Within MACE-MPA-0 (machine-learned potential), Pb5Zr3Ti2O15 (space group R3m) (+1.2% biaxial strain in the (0001) plane) is found to have a volume of 14.6 Å³/atom.

Within DFT-PBEsol, L10 NiCu (space group P4/mmm) (-1.6% biaxial strain in the (001) plane) is found to have a volume of 10.7 Å³/atom.

Within MACE-MPA-0 (machine-learned potential), orthorhombic Ge3Si3N8 (space group Imm2) (+0.75% biaxial strain parallel to (100)) is found to have a volume of 9.4 Å³/atom.

K2RuCl3Br3 (space group R3m) (+1% biaxial strain in the (0001) plane) was studied in DFT-PBE, where its volume equals 30.3 Å³/atom.

zincblende CdS (under uniaxial strain of +1% in the [111] direction) was studied in DFT-PBE, where its volume equals 26.0 Å³/atom. When unstrained CdS (F-43m) is measured, the volume is 24.81 Å³/atom (diffraction).

Within PBE+D3(BJ), cubic LaAlO3 (space group Pm-3m) is found to have a volume of 10.9 Å³/atom. Experimentally, it has a volume of 11.08 Å³/atom (diffraction).

Within DFT-PBEsol, Cd3Se2Te (space group P3m1) is found to have a volume of 30.2 Å³/atom.

Within DFT-PBEsol, anti-NiAs-type NbN is found to have a volume of 10.4 Å³/atom. In experiments on it, the volume is 10.55 Å³/atom (diffraction).

tetragonal W4Ti (space group I4/m) was studied in DFT-PBE, where its volume equals 16.1 Å³/atom.

trigonal Mo2Se3Te (space group P-3m1) (P-3m1 ordered phase, 6% dissimilar pairs) was studied in PBE+D3(BJ), where its volume equals 20.7 Å³/atom.

Within PET-MAD-S 1.6 (machine-learned potential), cubic BaSrZr2O6 (space group Fm-3m) is found to have a volume of 14.5 Å³/atom.

cubic Hf3SnO8 (space group P-43m) (10 GPa) was studied in SevenNet-l3i5 (machine-learned potential), where its volume equals 10.8 Å³/atom.

Within MACE-MPA-0 (machine-learned potential), monoclinic SnSiO4 (space group C2) (under uniaxial strain of +0.75% in the [010] direction) is found to have a volume of 18.8 Å³/atom.

EuMnO2 (space group R-3m) was studied in DFT-PBE (remark: not the ground state), where its volume equals 13.6 Å³/atom.

monoclinic Na6SnWO8 (space group P2) (-1.2% biaxial strain parallel to (001)) was studied in DFT-PBEsol, where its volume equals 12.0 Å³/atom.

Within DFT-PBE, monoclinic HfWO5 (space group Pm) (-2% biaxial strain parallel to (001)) is found to have a volume of 13.6 Å³/atom.

hexagonal FePtP (space group P-62m) was studied in SevenNet-l3i5 (machine-learned potential), where its volume equals 14.0 Å³/atom.

Within DFT-PBE, Ag2GaAlO4 (space group P-6m2) (+1.6% biaxial strain in the (10-10) plane) is found to have a volume of 12.2 Å³/atom.

orthorhombic InGaAsP (space group Pmn21) was studied in PET-OMat-S (machine-learned potential), where its volume equals 25.1 Å³/atom.

Within SevenNet-0 (machine-learned potential), tetragonal Zr2TiN3 (space group I4/mmm) is found to have a volume of 11.5 Å³/atom.

Within DFT-PBEsol, monoclinic SnSi7Ge8 (space group Pm) (+1% biaxial strain parallel to (100)) is found to have a volume of 22.3 Å³/atom.

orthorhombic Ti2V4TaNbSi8 (space group Amm2) was studied in SevenNet-l3i5 (machine-learned potential) (remark: doubtful: it relaxed to a cell whose proportions differ from the given one's by over 8%), where its volume equals 14.4 Å³/atom.

monoclinic Na6ZnSb2 (space group C2/m) was studied in optB88-vdW, where its volume equals 28.2 Å³/atom.

GaAl3Sb2As2 (space group Pm) was studied in DFT-PBEsol, where its volume equals 25.9 Å³/atom.

Within GFN1-xTB (tight binding), hexagonal WSeS (space group P-6m2) is found to have a volume of 17.9 Å³/atom.

monoclinic W2Ti2SeSTe6 (space group Pm) (+1.5% biaxial strain parallel to (001)) was studied in optB88-vdW, where its volume equals 26.9 Å³/atom.

monoclinic Ta2TiVC4 (space group P2/m) was studied in DFT-PBEsol, where its volume equals 10.2 Å³/atom.

Within PET-OMat-S (machine-learned potential), L10 FeNi (under uniaxial strain of -3% in the [110] direction) is found to have a volume of 11.1 Å³/atom. Measurements on unstrained FeNi (P4/mmm) find a volume of 11.49 Å³/atom (diffraction).

Within DFT-PBE, orthorhombic Sn3SSe2 (space group Immm) is found to have a volume of 26.8 Å³/atom.

Within DFT (r2SCAN), rhombohedral TiMo (space group R-3m) is found to have a volume of 16.2 Å³/atom.

Within DFT-PBEsol, trigonal AuGaS2 (space group P3m1) (remark: doubtful) is found to have a volume of 21.6 Å³/atom.

Within PET-OMat-S (machine-learned potential), VGeSi (space group F222) (+2.4% biaxial strain in the (010) plane) is found to have a volume of 14.3 Å³/atom.